BEEF-vdW run on Ru2Si [P-62m] finished: density of states within about 0.2 eV of the Fermi energy = 0.800 states/eV per atom
HSE06 run on Y3ScO [Pm-3m] finished: lowest optical phonon frequency at Γ (imaginary shown as negative) = 142.5 1/cm
LDA run on Nb2CrMn [Fm-3m, #225] (remark: without LO-TO splitting) finished: maximum zone-center phonon frequency (no LO-TO splitting) = 271 1/cm
r²SCAN run on KNa2InCl6 [R-3, #148] finished: ρ = 2.446 g/cm3, mean NN distance = 2.640 Å, a = 7.295 Å, lattice parameter c = 18.23 Å, mean bond length between the Na site and its 9 nearest neighbours = 3.250 Å
r²SCAN run on SrPbHf2S4O2 [Imm2, #44] (remark: doubtful) finished: harmonic mean of the directional hole effective masses = 0.982 mₑ
HSE12+SOC run on LaZn2GaAl [Imm2, #44] finished: density of states within about 0.2 eV of the Fermi energy = 0.214 states/eV per atom
r2SCAN+D3(BJ) run on AuO2F6 [P-1, #2], at 2 gigapascals finished: volume = 12.1 Å³/atom; vs expt.: AuO2F6 (P-1) at ambient pressure: volume = 13.06 Å³/atom (diffraction)
r²SCAN run on Ba3Sr4O7 [Immm, #71], [001] axis strained uniaxially by -1.2% finished: a = 3.777 Å, b = 5.350 Å, lattice parameter c = 26.15 Å, ρ = 5.495 g/cm3, mean NN distance = 2.604 Å, shortest Sr–neighbor distance in the first coordination shell = 2.512 Å